Computed values

1. palladium silicide Pd3Si2 (R-3m, no. 166), -2.4% (0001) biaxial strain: MACE-MPA-0 (machine-learned potential) cell volume per atom 14.5 Å3/atom
2. LuAu2In2 intermetallic (I4/mmm, no. 139): PET-OMat-S (machine-learned potential) cell volume per atom 22.8 Å3/atom
3. TiAlCu2 (P4/nmm): DFT (LDA) cell volume per atom 12.9 Å3/atom; vs experimental value: TiAlCu2 (Fm-3m): volume = 13.66 Å³/atom (diffraction)
4. gold (Fm-3m, no. 225), [111] axis strained uniaxially by -0.75%: WC (remark: doubtful: the k-mesh, or the interpolation on it, may be too coarse) cell volume per atom 17.3 Å3/atom; vs experimental value: unstrained Au (Fm-3m): volume = 16.96 Å³/atom (diffraction)
5. CdHg3ZnS5 (R3m), at 2 GPa: DFT-PBEsol cell volume per atom 23.2 Å3/atom
6. AlAs5B4 (R3m, no. 160): PBEsol+D4 cell volume per atom 14.9 Å3/atom
7. Sc3PtCu2 intermetallic (P2/m, no. 10): SevenNet-l3i5 (machine-learned potential) cell volume per atom 17.6 Å3/atom
8. AgAsCO (P2_1/m, no. 11): r2SCAN+D3(BJ) cell volume per atom 20.4 Å3/atom
9. sodium silver fluoride NaAgF2 (P2_1/m, no. 11), [100] axis strained uniaxially by +1%: r2SCAN+D3(BJ) cell volume per atom 13.1 Å3/atom
10. C2HgN2 (I-42d, no. 122), at 2 gigapascals: rVV10 cell volume per atom 18.1 Å3/atom; vs experimental value: C2HgN2 (I-42d) at ambient pressure: volume = 20.90 Å³/atom (diffraction)
11. Mo2VSi6 (C222): DFT (r2SCAN) cell volume per atom 13.0 Å3/atom
12. Ca4Si2Se7S (Pm): PET-OMat-S (machine-learned potential) cell volume per atom 26.1 Å3/atom